compound & symmetry & system & method & mean atomic volume [A^3/atom] & experiment \\
\hline
W$_4$S$_3$Se$_4$Te & Cm & -1.6% strain applied along the [010] axis & PET-OMAD-S+D3(BJ) (machine-learned potential) & 18.4 & - \\
α′-CoFe & - & pressure: 4.5 GPa & EAM (force field) & 11.1 & CoFe (Pm-3m) at ambient pressure: volume = 11.66 Å³/atom (diffraction) \\
YNi$_4$B & P6/mmm & +2.4% (10$\bar{1}$0) biaxial strain & PET-OMAD-S (machine-learned potential) & 12.3 & - \\
GeSi$_3$ & Cm & +1% strain applied along the [100] axis & Tersoff (force field) & 20.8 & - \\
WMo$_3$Se$_4$Te$_4$ & Pm & +0.75% (001) biaxial strain & rev-vdW-DF2 & 23.2 & - \\
rock-salt titanium mononitride & - & +1.5% strain applied along the [111] axis & MEAM (force field) & 9.6 & unstrained TiN (Fm-3m): volume = 9.51 Å³/atom (diffraction) \\
HfZrSiO$_6$ & P3m1 & - & SevenNet-0 (machine-learned potential) & 10.1 & - \\
Pd$_4$Au$_3$Ag$_2$Sn$_3$ & P$\bar{3}$m1 & -1.2% (11$\bar{2}$0) biaxial strain & r2SCAN & 17.5 & - \\